Computed values

hafnium zirconium tin oxide HfZrSn$_{2}$O$_{8}$ [P$\bar{1}$]; optB88-vdW (remark: doubtful: it includes the strain energy of another functional's geometry); enthalpy of formation -2.83 eV atom⁻¹
Bi$_{4}$AsTeSe$_{3}$Br [Cm]; PBEsol+D3(BJ); enthalpy of formation -0.32 eV atom⁻¹
HfSnS2Se2 [Pm], sheet, 1 layer; PBE (remark: doubtful: it includes the strain energy of another functional's geometry); enthalpy of formation -0.86 eV atom⁻¹
cesium lanthanum zinc telluride CsLaZnTe$_{3}$ [Cmcm]; r2SCAN+SOC (remark: doubtful: it includes the strain energy of another functional's geometry); enthalpy of formation -1.37 eV atom⁻¹
intermetallic Ti$_{2}$Zn$_{3}$Rh$_{3}$ [Fmmm]; LAK (remark: doubtful: it includes the strain energy of another functional's geometry); enthalpy of formation -0.51 eV atom⁻¹
molybdenum oxide MoO$_{3}$ [P6/mmm]; r2SCAN+rVV10; enthalpy of formation -1.97 eV atom⁻¹ [measured: MoO3 (phase not stated): formation enthalpy = -745.6 kJ/mol (298 K, nonstoichiometric compound)]
β-Si$_{3}$N$_{4}$; PBE (remark: doubtful); enthalpy of formation -1.01 eV atom⁻¹ [measured: formation enthalpy = -828 kJ/mol (powder, 298.15 K, fluorine combustion calorimetry)]
ZnLiPSe$_{4}$ [I$\bar{4}$]; optB86b-vdW (remark: doubtful: it includes the strain energy of another functional's geometry); enthalpy of formation -0.48 eV atom⁻¹
Sn2GeSi21 [Cm]; SCAN (remark: doubtful: it includes the strain energy of another functional's geometry); enthalpy of formation 0.08 eV atom⁻¹
tungsten vanadium carbide WVC$_{2}$ [Pmm2]; PBE; enthalpy of formation -0.13 eV atom⁻¹
Pt6Ta2Si [P-6]; r2SCAN (remark: doubtful: it includes the strain energy of another functional's geometry); enthalpy of formation -0.51 eV atom⁻¹
hafnium tantalum niobium carbide HfTa$_{2}$Nb$_{2}$C$_{5}$ [Cm]; r2SCAN; enthalpy of formation -0.82 eV atom⁻¹
yttrium scandium aluminum nitride YSc$_{2}$AlN$_{4}$ [Cm]; PBEsol; enthalpy of formation -1.72 eV atom⁻¹
PbSnSi$_{4}$Ge$_{6}$ [Pm]; PET-OMAD-S (machine-learned potential); enthalpy of formation 0.10 eV atom⁻¹
Mo$_{4}$Se$_{5}$S$_{3}$, two-dimensional structure; r2SCAN (remark: doubtful: it includes the strain energy of another functional's geometry); enthalpy of formation -0.82 eV atom⁻¹
yttrium scandium aluminum nitride Y$_{2}$Sc$_{2}$AlN$_{5}$ [Cm]; LDA (remark: doubtful: it includes the strain energy of another functional's geometry); enthalpy of formation -1.89 eV atom⁻¹
GeSb2Se2Te2 [R3m], sheet, 1 layer; SCAN (remark: doubtful: it includes the strain energy of another functional's geometry); enthalpy of formation -0.10 eV atom⁻¹
intermetallic Ti$_{2}$Pd$_{3}$ [Cmcm]; rev-vdW-DF2 (remark: doubtful: it includes the strain energy of another functional's geometry); enthalpy of formation -0.63 eV atom⁻¹
PdSe [P63/mmc]; BLYP (remark: doubtful: it includes the strain energy of another functional's geometry); enthalpy of formation -0.16 eV atom⁻¹
intermetallic Ti$_{6}$GaAl$_{5}$ [C2/m]; PBEsol; enthalpy of formation -0.43 eV atom⁻¹
intermetallic PdNi$_{2}$ [Immm]; PET-OMat-S (machine-learned potential); enthalpy of formation 0.03 eV atom⁻¹
In4SnGeSi2O14 [Cm]; PBEsol; enthalpy of formation -1.98 eV atom⁻¹
strontium scandium vanadium oxide Sr$_{2}$ScVO$_{6}$ [I4/m]; LDA (remark: doubtful: it includes the strain energy of another functional's geometry); enthalpy of formation -3.53 eV atom⁻¹
NbTaScLaO$_{8}$ [I$\bar{4}$]; rSCAN; enthalpy of formation -3.39 eV atom⁻¹
tungsten rhenium sulfide WReS$_{4}$ [C2/m], two-dimensional structure, 1 monolayer; rev-vdW-DF2; enthalpy of formation -0.62 eV atom⁻¹
thulium cadmium mercury sulfide Tm$_{4}$CdHgS$_{8}$ [F$\bar{4}$3m]; MACE-MPA-0 (machine-learned potential); enthalpy of formation -1.61 eV atom⁻¹
Sc6Ga2BAl3N12 [P31m]; SevenNet-0 (machine-learned potential); enthalpy of formation -1.24 eV atom⁻¹
MoSeTe [P$\bar{3}$m1], two-dimensional structure, 1 monolayer; rSCAN (remark: doubtful: it includes the strain energy of another functional's geometry); enthalpy of formation -0.50 eV atom⁻¹
Al$_{3}$As$_{2}$P [Cmc2$_{1}$]; PET-OMat-S (machine-learned potential); enthalpy of formation -0.53 eV atom⁻¹
WMoTa$_{2}$Ti$_{4}$Si$_{8}$ [Amm2]; SCAN (remark: doubtful: it includes the strain energy of another functional's geometry); enthalpy of formation -0.33 eV atom⁻¹
YSc4N5 [C2/m]; PBE; enthalpy of formation -1.85 eV atom⁻¹
MgCd2HgSe4 [Pmm2]; MACE-MPA-0 (machine-learned potential); enthalpy of formation -0.68 eV atom⁻¹